Calculated properties

compound & symmetry & system & method & remark & result & measured \\
\hline
cubic lanthanum oxyfluoride & F$\bar{4}$3m & - & SevenNet-0+D3(BJ) (machine-learned potential) & - & ΔH$_{f}$ -3.88 eV/atom & LaOF (R-3m): formation enthalpy -1211 kJ/mol, or -4.184 eV/atom (powder, 298 K, oxide melt drop solution calorimetry) \\
O$_{16}$Sr$_{2}$Zr$_{7}$ & R$\bar{3}$ & neutral H$_\text{i}$, vs. pure elements, 25 atoms/cell & MACE-MPA-0 (machine-learned potential) & - & ΔE$_{f}$ 0.62 eV & - \\
B$_{2}$CoFe$_{2}$Ni(110) surface & Fmm2 & 7.0 Å thick film & DFT-LDA & doubtful & mean density of states in a window of roughly ±0.2 eV centred on E$_{F}$ 1.010 states/eV per atom; max. atomic spin moment m$_{s}$ 2.471 μ_B & - \\
Ag$_{2}$NaS$_{4}$Sb(100) surface & I$\bar{4}$2m & 9.1 Å thick film & HSE06@PBE & - & theoretical smallest direct gap 2.267 eV & - \\
Al$_{2}$As$_{2}$InSb(100) surface & Imm2 & 6.3 Å thick film & HSE06@PBE & - & VBM depth below vacuum 5.31 eV & - \\
AsClCuSc & R3m & 2D sheet, 1-layer-thick film & HSE06 hybrid DFT & - & max. atomic spin moment m$_{s}$ 0.274 μ_B & - \\
stishovite (silica) & - & (110) surface plane, 5.9 Å thick film & PBE+D3(BJ) & - & electron affinity χ 4.23 eV & SiO2 (phase not stated): electron affinity 0.9 eV \\
GaIn$_{5}$SeTe$_{5}$ & - & 2D sheet & LAK & - & VBM depth below vacuum 5.67 eV & - \\
CdZn3O4 & R3m & Li substituting for Zn (site 2 of 3), 1 in 12 & DFT (PBE) & - & theoretical largest gap near E$_{F}$ 0.429 eV; theoretical occupied-unoccupied gap 0.000 eV & CdZn3O4 (alloy, P63mc): band gap 2.46 eV (film, near-band-edge luminescence) \\
In$_{2}$PTe & R$\bar{3}$m & Se$_\text{P}$, 1/7 substitution & DFT (PBE) & - & energy of substitution -0.87 eV & - \\
orthorhombic cadmium stannate(010) surface & - & 5.0 Å thick film & PET-OMAD-S (machine-learned potential) & - & surface energy per unit area 0.93 J/m2 & - \\
Cr2SbTe & P-6m2 & - & HSEsol & - & max. atomic spin moment m$_{s}$ 3.585 μ_B & - \\
Ir$_{3}$O$_{8}$Rh & Cmmm & neutral V$_\text{Ir}$ (site 2 of 2), vs. pure elements, 24 atoms/cell & PET-OMat-S (machine-learned potential) & - & ΔE$_{f}$ 3.21 eV & - \\
ordered W$_{0.6}$Mo$_{0.4}$(110) surface & C2/m & 12.6 Å thick film & DFT (PBE) & doubtful: it includes the strain energy of another functional's geometry & surface energy per unit area 3.26 J/m2 & - \\
ordered ZnS$_{0.8}$Te$_{0.2}$ & I$\bar{4}$m2 & - & optB86b-vdW & - & electron effective mass m* 0.15 m_0 & - \\
F$_{4}$FeMg & Cmmm & neutral V$_\text{Mg}$, 24-atom supercell & DFT (PBEsol) & - & mean outward relaxation of the nearest neighbours around the defect 0.209 Å; maximum change in position of a host atom 0.228 Å & - \\
ordered Si$_{0.5}$Ge$_{0.25}$Sn$_{0.25}$ & P$\bar{6}$m2 & neutral V$_\text{Sn}$, 32-atom supercell & DFT (PBEsol) & - & mean outward relaxation of the nearest neighbours around the defect -0.588 Å; maximum change in position of a host atom 0.689 Å & - \\
Mo3Sn & - & (0001) film, about 9 Å thick & DFT (PBEsol) & - & mean density of states in a window of roughly ±0.2 eV centred on E$_{F}$ 0.467 states/eV per atom & - \\
Al2GaPAs2 & P1 & - & PBE+D3 & doubtful & electron effective mass m* 0.33 m_0 & - \\
ordered AlP$_{0.4}$As$_{0.6}$(100) surface & I$\bar{4}$m2 & 7.9 Å thick film & HSE06 hybrid DFT & - & VBM depth below vacuum 5.95 eV & - \\
HgIn & R$\bar{3}$m & Si$_\text{In}$, doped with 12.5% silicon and biaxially strained by +2.4% in the (0001) plane & r2SCAN meta-GGA & - & mean density of states in a window of roughly ±0.4 eV centred on E$_{F}$ 0.402 states/eV per atom & - \\
CaBe2Ge2 & P4/nmm & (100) surface, 5.9 Å film & MACE-MPA-0 (machine-learned potential) & - & surface energy per unit area 0.83 J/m2 & - \\
CsF$_{6}$GeK & P3m1 & - & PET-MAD-S 1.6+D3(BJ) (machine-learned potential) & - & bulk elastic modulus 18 GPa & - \\
Si$_{5}$Sn & Imm2 & - & DFT (PBE) & doubtful: it includes the strain energy of another functional's geometry & ΔH$_{f}$ 0.08 eV/atom & - \\
NiWO4 & P2/c & - & r2SCAN meta-GGA & not the ground state & max. atomic spin moment m$_{s}$ 1.625 μ_B & ordered moment 2.25 μB (single crystal, for Ni, single-crystal neutron diffraction) \\
W3MoTe8 & Pmm2 & neutral Mo-on-W antisite (site 2 of 3), 24-atom cell, from the pure elements & DFT-LDA & doubtful: it includes the strain energy of another functional's geometry & ΔE$_{f}$ -0.60 eV & - \\
GaAl4P5 & R3m & (11-20) surface, 7.8 Å film & PBE+D4 & doubtful: it includes the strain energy of another functional's geometry & surface energy per unit area 1.14 J/m2 & - \\
AlBN$_{2}$(11$\bar{2}$0) surface & P3m1 & 7.1 Å thick film & HSE06 hybrid DFT & - & theoretical band-gap energy 3.62 eV & - \\
O$_{6}$Pb$_{2}$SnTi & P4mm & - & MACE-MPA-0 (machine-learned potential) & - & volume per atom 13.6 Å³ per atom & - \\
ordered CuIn$_{0.5}$Al$_{0.5}$O$_{2}$(010) surface & C2/m & 7.7 Å thick film & DFT (PBE) & - & average nearest-neighbor distance 1.886 Å; z$_{max}$ − z$_{min}$ of the slab's atomic positions 6.466 Å; shortest nearest-neighbor distance 1.768 Å & - \\
InN$_{6}$Sc$_{2}$Y$_{3}$ & Pmm2 & - & DFT-LDA & - & theoretical largest gap near E$_{F}$ 0.460 eV; theoretical occupied-unoccupied gap 0.460 eV & - \\
Ta5NbN6 & P-62m & (10-10) surface, 9.0 Å film & DFT-LDA & doubtful: it includes the strain energy of another functional's geometry & surface energy per unit area 3.87 J/m2 & - \\